With MACE-MPA-0 (machine-learned potential), we obtain for tetragonal Cr$_8$Co (No. 139) a C$_{44}$ of 99.81 GPa, a polycrystalline Poisson's ratio ν (Hill average) of 0.246, a polycrystalline longitudinal elastic wave velocity v$_l$ of 6.537 km/s, a transverse wave speed c$_T$ in a polycrystalline solid of 3.796 km/s and a Θ$_D$ (elastic) of 553.1 K.
With PBEsol, we obtain for HfTiAu8Zn6 (Cmmm) (+1.2% uniaxial strain along [100]) a D(E) averaged from about 0.4 eV below to about 0.4 eV above E$_F$ of 0.443 states/eV per atom, a strain energy per atom of 0.444 meV/atom and an applied uniaxial stress (σ > 0 for tension) of 0.674 GPa.
Calculations on orthorhombic Y$_2$ScBN$_4$ (No. 47) with PET-MAD-S 1.6 (machine-learned potential) yield a cell volume per atom of 12.4 Å³/atom.
Calculations on orthorhombic Ba$_5$SrTi$_4$O$_{14}$ (No. 38) (uniaxial [001] strain of +1%, laterally clamped) with HSE06 yield a calculated direct gap E$_g$,dir of 3.365 eV.
With r2SCAN, we obtain for trigonal Ga$_6$P$_2$NSb$_3$ (No. 156) a D(E) averaged from about 0.4 eV below to about 0.4 eV above E$_F$ of 0.129 states/eV per atom.
With r²SCAN+rVV10, we obtain for trigonal SnMo$_3$Se$_2$Te$_6$ (No. 156) a density ρ of 7.131 g/cm³, a mean distance to the closest neighbouring atom of 2.733 angstrom, an a-axis length of 3.547 angstrom, a lattice parameter c of 28.42 angstrom and an average Sn-site bond length (6 nearest neighbors) of 2.949 angstrom.
With rev-vdW-DF2, we obtain for trigonal Sn$_2$Pt$_3$S$_5$Se$_5$ (No. 156) (P = 4 GPa) a calculated VBM–CBM gap of 0.00 eV.
Calculations on rhombohedral MgCd$_4$Te$_5$ (No. 160) with vdW-DF-C09 yield an average electron effective mass of 0.07 m_0.
Calculations on rhombohedral Cd$_6$S$_5$Se (No. 160) (P = 0.5 GPa) with HSE06 yield a calculated VBM–CBM gap of 1.76 eV.
With WC, we obtain for AlB2-type TaB2 (P6/mmm) (-1.5% uniaxial strain along [0001], other dimensions held) a D(E) averaged from about 0.2 eV below to about 0.2 eV above E$_F$ of 0.321 states/eV per atom and a ⟨v$_F$⟩ of 8.961 10⁵ m/s.
With PBEsol, we obtain for hexagonal LiAlC (No. 194) a calculated direct gap E$_g$,dir of 2.125 eV.
Calculations on Li2MnSiSe4 (I-4) with PBEsol yield a formation energy of -0.71 eV/atom.
With PBEsol, we obtain for orthorhombic Au$_4$InSb$_3$ (No. 65) (ε$_{biax}$ = +1.5% in the (010) plane, all other strains zero) a D(E) averaged from about 0.2 eV below to about 0.2 eV above E$_F$ of 0.455 states/eV per atom, a strain energy per atom of 6.806 meV/atom and a mean biaxial stress (tension positive) of 3.050 GPa.
Calculations on orthorhombic Co$_4$CN (No. 43) with PBEsol yield a cell volume per atom of 8.8 Å³/atom.
With PET-OMAD-S (machine-learned potential), we obtain for monoclinic Cd$_8$S$_6$TeSe (No. 6) a formation energy of -0.57 eV/atom.
With HSE12, we obtain for Hg3SbI3 (Pm) a calculated VBM–CBM gap of 1.21 eV.
Calculations on cubic PbZrO$_3$ (No. 221) with r2SCAN yield a cell volume per atom of 14.4 Å³/atom. Measurements on PbZrO3 (Pbam) find a volume of 14.27 Å³/atom (100 K, diffraction).
Calculations on L10 NiPt (No. 123) (ε$_{biax}$ = +2.4% in the (100) plane, all other strains zero) with r2SCAN yield a D(E) averaged from about 0.2 eV below to about 0.2 eV above E$_F$ of 1.043 states/eV per atom, a ⟨v$_F$⟩ of 3.944 10⁵ m/s, a spin polarisation near the Fermi level of -64.80 %, a largest local spin magnetic moment μ$_{spin}$ of 0.987 μ_B, a strain energy per atom of 22.97 meV/atom and a mean biaxial stress (tension positive) of 10.95 GPa. In the lab, unstrained Ni0.5Pt0.5 (alloy, Fm-3m) shows an ordered moment of 0.28 μB (for Ni, magnetic diffuse neutron scattering).
Calculations on SrS3 (Aea2) (-1.2% biaxial strain in the (001) plane) with HSE06 yield an a-axis length of 6.902 angstrom, a unit-cell parameter b of 7.981 angstrom, a lattice parameter c of 7.319 angstrom, a density ρ of 3.028 g/cm³, a mean distance to the closest neighbouring atom of 2.291 angstrom and a shortest Sr–neighbor distance in the first coordination shell of 2.991 angstrom.
With PBEsol, we obtain for trigonal BeZn$_5$Se$_2$Te$_4$ (No. 156) a formation energy of -0.45 eV/atom.
Calculations on TaCdI4 (C2/m) with revTPSS (remark: doubtful: a missing or small moment may come from starting with too little spin, or none) yield a D(E) averaged from about 0.2 eV below to about 0.2 eV above E$_F$ of 0.625 states/eV per atom.
Calculations on trigonal Si$_3$C$_2$Sn (No. 156) (P = 12 GPa) with r2SCAN yield a cell volume per atom of 14.1 Å³/atom.
Calculations on trigonal NiPt$_3$O$_8$ (No. 164) (+2.25% biaxial strain parallel to (0001)) with r²SCAN+rVV10 yield an a-axis length of 6.233 angstrom, a lattice parameter c of 3.989 angstrom, a density ρ of 9.553 g/cm³, a mean distance to the closest neighbouring atom of 1.977 angstrom, a shortest Ni–neighbor distance in the first coordination shell of 1.940 angstrom and a maximum first-shell Ni–neighbour separation r$_{max}$ of 1.940 angstrom.
Calculations on rhombohedral ScSbLa$_2$O$_6$ (No. 146) with PBEsol yield a formation energy of -2.96 eV/atom.